First-principles data

Ta6WPt (I4/mmm, #139); r2SCAN; mass per unit volume: 17.58 g/cm³; average nearest-neighbour interatomic distance: 2.810 Å; unit-cell edge length a: 4.573 Å; c lattice constant: 13.23 Å; first-shell ⟨d⟩ at the Ta site: 2.913 Å
Mg4ZnSe5 (I4/m, #87); r2SCAN; mass per unit volume: 4.590 g/cm³; average nearest-neighbour interatomic distance: 2.695 Å; unit-cell edge length a: 8.606 Å; c lattice constant: 5.446 Å; average of the 6 shortest interatomic distances from the Se site: 2.722 Å
ScHf3O2S2 (P3m1, #156); r2SCAN; mass per unit volume: 9.923 g/cm³; average nearest-neighbour interatomic distance: 2.375 Å; unit-cell edge length a: 3.198 Å; c lattice constant: 12.78 Å; average of the 6 shortest interatomic distances from the O site: 2.327 Å
Ti4V4C3N (I4mm, #107); r2SCAN; mass per unit volume: 5.389 g/cm³; average nearest-neighbour interatomic distance: 2.013 Å; unit-cell edge length a: 4.337 Å; c lattice constant: 14.59 Å; first-shell ⟨d⟩ at the V site: 1.970 Å
In4Sb3Bi (P-43m, #215); r2SCAN; mass per unit volume: 5.949 g/cm³; average nearest-neighbour interatomic distance: 2.855 Å; unit-cell edge length a: 6.608 Å; average of the 4 shortest interatomic distances from the Sb site: 2.849 Å
Ti6ZnSi (P-6m2); r2SCAN; mass per unit volume: 5.025 g/cm³; average nearest-neighbour interatomic distance: 2.748 Å; unit-cell edge length a: 5.638 Å; c lattice constant: 4.569 Å; average of the 12 shortest interatomic distances from the Zn site: 2.804 Å
RuIr3 (Pmmm); r2SCAN; mass per unit volume: 20.07 g/cm³; average nearest-neighbour interatomic distance: 2.689 Å; unit-cell edge length a: 2.704 Å; b-axis length: 3.829 Å; c lattice constant: 5.417 Å; minimum pair distance r_min around Ru sites: 2.699 Å
Ca3Ga3Si2NbO14 (P321, #150); r2SCAN; mass per unit volume: 4.126 g/cm³; average nearest-neighbour interatomic distance: 1.818 Å; unit-cell edge length a: 8.097 Å; c lattice constant: 4.980 Å; avg. distance from Ga to its 4 NNs: 1.845 Å [lab value: density 4.15 g/cm³ (langasite type, single crystal, 298 K), a = 8.095, c = 4.982 Å (single crystal, single-crystal X-ray diffraction)]
Co2RhAl3 (Cmmm, #65); r2SCAN; mass per unit volume: 6.976 g/cm³; average nearest-neighbour interatomic distance: 2.456 Å; unit-cell edge length a: 4.074 Å; b-axis length: 12.20 Å; c lattice constant: 2.891 Å; average of the 8 shortest interatomic distances from the Co site: 2.483 Å
KLaO2 (P63/mmc, #194); r2SCAN; mass per unit volume: 4.670 g/cm³; average nearest-neighbour interatomic distance: 2.563 Å; unit-cell edge length a: 3.706 Å; c lattice constant: 12.55 Å; average of the 6 shortest interatomic distances from the La site: 2.457 Å [lab value: KLaO2 (α-NaFeO2 type, R-3m): density 4.72 g/cm³ (X-ray density)]
Mg2ZnS3 (P-3m1, #164); PBEsol; mass per unit volume: 3.452 g/cm³; average nearest-neighbour interatomic distance: 2.552 Å; unit-cell edge length a: 3.628 Å; c lattice constant: 8.870 Å; average of the 6 shortest interatomic distances from the S site: 2.564 Å
BaSr3Cd2Sb4 (Cm, #8); HSE06; mass per unit volume: 5.216 g/cm³; average nearest-neighbour interatomic distance: 3.083 Å; unit-cell edge length a: 17.80 Å; b-axis length: 4.795 Å; c lattice constant: 8.296 Å; β angle of the conventional unit cell: 90.45 deg
ZnGa2Te4 (R-3m); r²SCAN+D3(BJ); mass per unit volume: 5.704 g/cm³; average nearest-neighbour interatomic distance: 2.619 Å; unit-cell edge length a: 4.166 Å; c lattice constant: 41.55 Å; average of the 6 shortest interatomic distances from the Zn site: 2.803 Å [lab value: ZnGa2Te4 (defect chalcopyrite, I-4): density 5.67 g/cm³ (structure assignment uncertain)]
AuSH (P-1); r²SCAN+D3(BJ); mass per unit volume: 6.714 g/cm³; average nearest-neighbour interatomic distance: 1.790 Å; unit-cell edge length a: 3.492 Å; b-axis length: 6.147 Å; c lattice constant: 6.237 Å; average of the 3 shortest interatomic distances from the S site: 2.341 Å
Al4PAs2Sb (Pmm2); r2SCAN; mass per unit volume: 3.589 g/cm³; average nearest-neighbour interatomic distance: 2.446 Å; unit-cell edge length a: 4.066 Å; b-axis length: 8.151 Å; c lattice constant: 5.731 Å; average of the 4 shortest interatomic distances from the Al site: 2.492 Å
PbGe2 (P-3m1); r2SCAN; mass per unit volume: 6.774 g/cm³; average nearest-neighbour interatomic distance: 2.538 Å; unit-cell edge length a: 4.320 Å; c lattice constant: 10.69 Å; average of the 4 shortest interatomic distances from the Pb site: 2.769 Å
TlInSeCl6 (I-4, #82); r2SCAN; mass per unit volume: 4.167 g/cm³; average nearest-neighbour interatomic distance: 2.654 Å; unit-cell edge length a: 7.010 Å; c lattice constant: 9.907 Å; first-shell ⟨d⟩ at the Cl site: 2.414 Å
ScInAu2O6 (P2/m, #10); r2SCAN; mass per unit volume: 8.242 g/cm³; average nearest-neighbour interatomic distance: 2.017 Å; unit-cell edge length a: 6.489 Å; b-axis length: 3.187 Å; c lattice constant: 6.496 Å; β angle of the conventional unit cell: 103.0 deg
HfMo2N2 (Immm, #71); r2SCAN; mass per unit volume: 11.07 g/cm³; average nearest-neighbour interatomic distance: 2.184 Å; unit-cell edge length a: 3.022 Å; b-axis length: 4.330 Å; c lattice constant: 9.137 Å; average of the 4 shortest interatomic distances from the Mo site: 2.181 Å
Ge4TeSe3 (R3m, #160); PBEsol; mass per unit volume: 5.833 g/cm³; average nearest-neighbour interatomic distance: 2.667 Å; unit-cell edge length a: 7.977 Å; c lattice constant: 10.15 Å; avg. distance from Te to its 6 NNs: 2.871 Å; avg. distance from Se to its 6 NNs: 2.867 Å
ScPd2Cu (I4/mmm, #139); r2SCAN; mass per unit volume: 8.801 g/cm³; average nearest-neighbour interatomic distance: 2.737 Å; unit-cell edge length a: 4.067 Å; c lattice constant: 7.330 Å; average of the 12 shortest interatomic distances from the Sc site: 2.784 Å
Cs2AgI (R3m, #160); HSE06; mass per unit volume: 3.464 g/cm³; average nearest-neighbour interatomic distance: 3.905 Å; unit-cell edge length a: 5.397 Å; c lattice constant: 28.53 Å; average of the 6 shortest interatomic distances from the I site: 3.893 Å
SeO3 (Pnna); r2SCAN; mass per unit volume: 5.047 g/cm³; average nearest-neighbour interatomic distance: 1.784 Å; unit-cell edge length a: 4.713 Å; b-axis length: 4.533 Å; c lattice constant: 7.821 Å; avg. distance from Se to its 6 NNs: 1.817 Å [lab value: SeO3 (tetragonal, P-421c): density 3.44 g/cm³ (298 K)]
CuHg2BSe2S2 (Pmn21, #31); PBEsol; mass per unit volume: 7.096 g/cm³; average nearest-neighbour interatomic distance: 2.159 Å; unit-cell edge length a: 7.577 Å; b-axis length: 6.792 Å; c lattice constant: 6.345 Å; average of the 4 shortest interatomic distances from the Cu site: 2.354 Å
Na2HfSO6 (R-3, #148); HSE06; mass per unit volume: 5.856 g/cm³; average nearest-neighbour interatomic distance: 1.849 Å; unit-cell edge length a: 5.210 Å; c lattice constant: 12.76 Å; average of the 6 shortest interatomic distances from the S site: 1.653 Å
LaTaSe4 (Cmc21, #36); r2SCAN; mass per unit volume: 6.603 g/cm³; average nearest-neighbour interatomic distance: 2.591 Å; unit-cell edge length a: 5.036 Å; b-axis length: 17.82 Å; c lattice constant: 7.128 Å; first-shell ⟨d⟩ at the Se site: 2.569 Å
Cd2MgZnS2Se2 (Pm); r2SCAN; mass per unit volume: 4.484 g/cm³; average nearest-neighbour interatomic distance: 2.450 Å; unit-cell edge length a: 6.704 Å; b-axis length: 4.122 Å; c lattice constant: 7.191 Å; β angle of the conventional unit cell: 90.03 deg
GaAl2Sb3 (P31m, #157); r2SCAN; mass per unit volume: 4.625 g/cm³; average nearest-neighbour interatomic distance: 2.664 Å; unit-cell edge length a: 7.523 Å; c lattice constant: 7.163 Å; average of the 4 shortest interatomic distances from the Sb site: 2.669 Å
PbSn2ZnTe4 (C2/m); r2SCAN; mass per unit volume: 6.907 g/cm³; average nearest-neighbour interatomic distance: 3.041 Å; unit-cell edge length a: 14.63 Å; b-axis length: 4.394 Å; c lattice constant: 7.740 Å; β angle of the conventional unit cell: 99.68 deg
YRuGe3 (I4mm, #107); r2SCAN; mass per unit volume: 7.152 g/cm³; average nearest-neighbour interatomic distance: 2.523 Å; unit-cell edge length a: 4.336 Å; c lattice constant: 10.07 Å; average of the 5 shortest interatomic distances from the Ru site: 2.389 Å
LaScAg2F8 (I4/mmm, #139); r2SCAN; mass per unit volume: 5.358 g/cm³; average nearest-neighbour interatomic distance: 2.252 Å; unit-cell edge length a: 5.452 Å; c lattice constant: 11.50 Å; avg. distance from La to its 8 NNs: 2.419 Å; avg. distance from Sc to its 8 NNs: 2.171 Å
Ag2GaInS4 (I-4); r2SCAN; mass per unit volume: 4.768 g/cm³; average nearest-neighbour interatomic distance: 2.379 Å; unit-cell edge length a: 5.817 Å; c lattice constant: 10.88 Å; average of the 4 shortest interatomic distances from the In site: 2.478 Å